First-principles data

Cr2 O6 Sr3 (space group I4/mmm, No. 139) was studied in r2SCAN, where its lowest optical phonon at the zone centre (negative if imaginary) equals 88.79 cm⁻¹. Ba2 Bi3 (space group Immm, No. 71) (-1% isotropic strain within the (001) plane) was studied in PBEsol, where its density of states within about 0.2 eV of the Fermi level equals 0.436 states/eV per atom, its energy relative to the unstrained cell equals 2.062 meV/atom and its mean in-plane stress, positive in tension equals -0.896 GPa. Within BEEF-vdW, Nb1 S4 W1 (space group Amm2, No. 38) is found to have a density of states within about 0.2 eV of the Fermi level of 0.478 states/eV per atom. Ni3 S1 (space group Cmcm, No. 63) (under biaxial strain of +4.5% in the (001) plane, other dimensions fixed) was studied in PET-OMat-S (machine-learned potential), where its energy relative to the unstrained cell equals 55.28 meV/atom and its mean in-plane stress, positive in tension equals 14.52 GPa. Within HSE06, In2 Zn1 Zr3 (space group P4/mmm, No. 123) is found to have a volume of 21 Å³/atom. O6 Pd2 Zr1 (space group P-31m, No. 162) (-0.5% uniaxial deformation along [1-100]) was studied in r2SCAN, where its calculated band gap equals 1.5 eV. MgCd2Zn3S6 (space group P3m1) was studied in mBEEF, where its volume equals 22 Å³/atom. rhombohedral bismuth telluride (space group R-3m, No. 166) was studied in HSE06+D3, where its lowest optical phonon at the zone centre (negative if imaginary) equals 37.70 cm⁻¹. As1 La1 Rh1 (space group I4<sub>1</sub>md, No. 109) was studied in HSE06, where its lowest optical phonon at the zone centre (negative if imaginary) equals 67.20 cm⁻¹. C4 Si1 Ti1 V2 (space group P3m1, No. 156) was studied in LAK, where its density of states within about 0.2 eV of the Fermi level equals 0.414 states/eV per atom. Measurements on GaSb (phase not stated) find a band gap of 0.68 eV (300 K, thermal band gap). Within r2SCAN+D3(BJ)-ATM, GaSb (space group Cmc21) is found to have a calculated band gap of 0.4 eV. Within r2SCAN, CuPt-ordered InGaAs<sub>2</sub> (space group R3m, No. 160) is found to have an energy relative to the P3m1 structure of -10.35 meV/atom. S4 Te1 Zn5 (space group R3m, No. 160) was studied in r2SCAN, where its mean electron mass equals 0.18 m_e. Sb1 Ta1 Ti2 (space group P4/mmm, No. 123) was studied in r2SCAN, where its elastic Debye temperature equals 371.5 K. MgZnYSi2 (space group Pmmm) was studied in SCAN, where its volume equals 18 Å³/atom. As measured, NbPtSi (Pnma) has a volume of 15.00 Å³/atom (diffraction). Within HSE06, NbPtSi (space group P4/nmm) is found to have a volume of 15 Å³/atom. Within AM05, Co1 Cu1 Ga2 Ni1 (space group P3m1, No. 156) is found to have an energy of formation of -0.2 eV/atom. Within HISS+SOC, Nb2ZnGa5 (space group Cmmm) (on the lattice of Hf2ZnGa5) is found to have a density of states within about 0.2 eV of the Fermi level of 0.239 states/eV per atom. Ag1 Hf1 Zr2 (space group Cmmm, No. 65) was studied in mBEEF, where its calculated band gap equals 0.0 eV. Experimentally, MgV2O4 (Fd-3m) has a volume of 10.66 Å³/atom (diffraction). spinel MgV2O4 (space group Fd-3m) was studied in MACE-MPA-0 (machine-learned potential) (remark: not the ground state), where its volume equals 11 Å³/atom. Hf1 Mn3 Nb2 (space group P4/mmm, No. 123) was studied in PBEsol, where its net moment equals 0.0 μB/atom. Within PET-OMat-S (machine-learned potential), Cd1 Te5 Zn4 (space group P3m1, No. 156) (+1% isotropic strain within the (0001) plane) is found to have an energy relative to the unstrained cell of 1.649 meV/atom and a mean in-plane stress, positive in tension of 0.844 GPa. Al1 Cu2 Mo1 (space group P4/mmm, No. 123) was studied in LDA, where its density of states within about 0.2 eV of the Fermi level equals 0.509 states/eV per atom and its mean Fermi velocity equals 3.596 10⁵ m/s. Within PBEsol, Ag4 Cd2 Ga1 In1 (space group Cmmm, No. 65) is found to have a bulk modulus of 88 GPa. Within PBEsol+D3(BJ), Na2AgCl3 (space group Immm) (+2% biaxial strain in the (001) plane, other dimensions held) is found to have an energy relative to the unstrained cell of 3.731 meV/atom and a mean in-plane stress, positive in tension of 1.588 GPa. BaCd2Pb3S6 (space group C2/m) was studied in MACE-MPA-0+D3(BJ) (machine-learned potential), where its volume equals 25 Å³/atom. Cu2 Mg1 Sc3 (space group P4/mmm, No. 123) was studied in r2SCAN, where its volume equals 19 Å³/atom. Cr2 Ta3 (space group R-3m, No. 166) was studied in PET-OMat-S (machine-learned potential), where its volume equals 16 Å³/atom. Within r2SCAN+rVV10, S4 Te2 Zr3 (space group P-3m1, No. 164) is found to have a volume of 25 Å³/atom. Within PET-OMAD-S (machine-learned potential), PbGeSi4 (space group P3m1) is found to have an energy of formation of 0.2 eV/atom. CdScInO4 (space group Imma) was studied in MACE-MPA-0+D3(BJ) (machine-learned potential), where its bulk modulus equals 137 GPa. O8 Se3 Te1 (space group Pm, No. 6) was studied in rVV10 (remark: doubtful: the cell and its end members may not have kept one structure), where its energy of mixing from SeO2 and TeO2 in the Pmc21 structure equals 0.688 meV/atom.